Computed values

compound & symmetry & system & functional & remark & cell volume per atom [Å^3/atom] & measured \\
\hline
Pt3Ni4Cu & I4/mmm & at 15 GPa & rVV10 & doubtful & 12.4 & - \\
monoclinic Al1 As1 In1 P1 & Cm, no. 8 & - & r2SCAN & - & 24.1 & - \\
monoclinic Cl6 In1 Lu1 & C2, no. 5 & - & PET-MAD-S 1.6+D3(BJ) (machine-learned potential) & - & 27.5 & - \\
monoclinic C7H10O5 & P21, no. 4 & 1 GPa & rVV10 & - & 8.2 & C7H10O5 (P21) at ambient pressure: volume = 9.03 Å³/atom (100 K, diffraction) \\
monoclinic Hg1 Mg2 Se4 Zn1 & Cm, no. 8 & - & BEEF-vdW & - & 27.4 & - \\
ZrPt2S2Se4 & P-3m1 & - & r2SCAN+D3(BJ) & - & 21.9 & - \\
tetragonal Ca1 H4 Rb2 & I4/mmm, no. 139 & - & BEEF-vdW & - & 22.2 & volume = 21.43 Å³/atom (diffraction) \\
orthorhombic Mn3 Ni1 Pt4 & Cmmm, no. 65 & uniaxial [100] strain of +1.2% & PBEsol & - & 13.6 & - \\
TiRe2S4Se2 & P3m1 & - & r2SCAN+D3(BJ) & - & 20.0 & - \\
monoclinic Fe2 Ni3 Pt5 & C2/m, no. 12 & - & EAM (force field) & - & 12.7 & - \\
rhombohedral Al1 O6 Sc1 Zn3 & R3m, no. 160 & 4.5 GPa & rigid-ion Morse (force field) & - & 10.8 & - \\
Ba2C3 & Pnnm & - & revTPSS & - & 23.3 & - \\